Calculated properties

compound & symmetry & case & method & remark & result & experiment \\
\hline
C$_8$H$_6$S$_2$ & P2$_1$/c, monoclinic & - & r²SCAN+D3(BJ) & - & volume 11.4 Å³ per atom & volume = 11.85 Å³/atom (173 K, diffraction) \\
CaYSe$_2$ & P6$_3$/mmc, hexagonal & - & HSE06 & - & density of states within about 0.2 eV of the Fermi level 0.317 states/eV per atom & - \\
Li$_2$Se & Pn$\bar{3}$m, cubic & - & PBEsol & doubtful & mean distance to the nearest neighbour 2.371 Å; lattice constant a 5.475 Å; mean distance from the Li site to its 2 nearest neighbours 2.371 Å & - \\
CuCo$_3$ & P$\bar{6}$m2, hexagonal & - & MACE-MPA-0 (machine-learned potential) & - & elastic constant C44 60.40 GPa; Poisson's ratio (Hill average) 0.311; longitudinal speed of sound in a polycrystal 5.573 km/s; transverse speed of sound in a polycrystal 2.921 km/s; elastic Debye temperature 434.9 K & - \\
NaBaAgHfS$_4$ & I$\bar{4}$, tetragonal & - & r2SCAN & - & volume 25.8 Å³ per atom & - \\
Yb$_4$Sb$_2$O & I4/mmm, tetragonal & - & HSE06 & 4f levels left out & computed smallest direct gap 1.490 eV; median energy of the optical transitions 4.477 eV & - \\
NbPb$_2$S$_5$Se & P3m1, trigonal & cell parameters taken from NbSn$_2$S$_5$Se & rev-vdW-DF2 & - & density of states within about 0.2 eV of the Fermi level 0.335 states/eV per atom & - \\
Sc$_2$S & P6$_3$mc, hexagonal & - & HSE06 & doubtful: it includes the strain energy of another functional's geometry & formation energy -1.34 eV per atom & - \\